{"formula": "antifluorite magnesium plumbide", "case": "using the r²SCAN-relaxed structure", "xc": "DD-r2SCANH", "remark": "without spin–orbit coupling, which may invert its bands", "calculated energy gap [eV]": 0.43}
{"formula": "K3Ta2AsSe11", "sg": "Cc", "xc": "rev-vdW-DF2", "calculated energy gap [eV]": 1.06}
{"formula": "wurtzite InN", "sg": "P63mc", "xc": "PBEsol", "calculated energy gap [eV]": 0.00, "measured": "band gap = 0.7 eV (300 K, direct)"}
{"formula": "alpha-manganese(II) sulfide", "sg": "Fm-3m", "xc": "optB86b-vdW", "calculated energy gap [eV]": 0.00}
{"formula": "lithium triniobate", "sg": "P2_1/c", "xc": "HSE06", "calculated energy gap [eV]": 4.73, "measured": "band gap = 3.89 eV (powder, optical absorption edge)"}
{"formula": "CeClMoO4", "sg": "Pc", "case": "r2SCAN+U relaxed structure", "xc": "r2SCAN0", "calculated energy gap [eV]": 3.91}
{"formula": "rock-salt barium selenide", "sg": "Fm-3m", "case": "geometry optimized at the r²SCAN+rVV10 level", "xc": "LC-ωPBE", "calculated energy gap [eV]": 7.41, "measured": "band gap = 3.7 eV"}
{"formula": "vanadium(III) oxide chloride", "sg": "Pmmn", "xc": "PBE0", "calculated energy gap [eV]": 3.83, "measured": "band gap = 2.1 eV"}
{"formula": "tetraindium triselenide", "sg": "Pnnm", "xc": "HSE06+D3", "calculated energy gap [eV]": 0.54, "measured": "band gap = 0.65 eV (approximate)"}
{"formula": "inverse spinel NFO", "sg": "Imma", "xc": "optB88-vdW", "calculated energy gap [eV]": 0.00}
{"formula": "CoSb2O6", "sg": "P42/mnm", "xc": "PBE+D3", "remark": "D3 may have made this false", "calculated energy gap [eV]": 0.00, "measured": "optical gap = 1.82 eV (powder, UV-visible spectroscopy)"}
{"formula": "Li2Mo2O11Se2", "sg": "Pmn2_1", "case": "using the r²SCAN-relaxed structure", "xc": "G0W0@HSE06", "calculated energy gap [eV]": 5.06}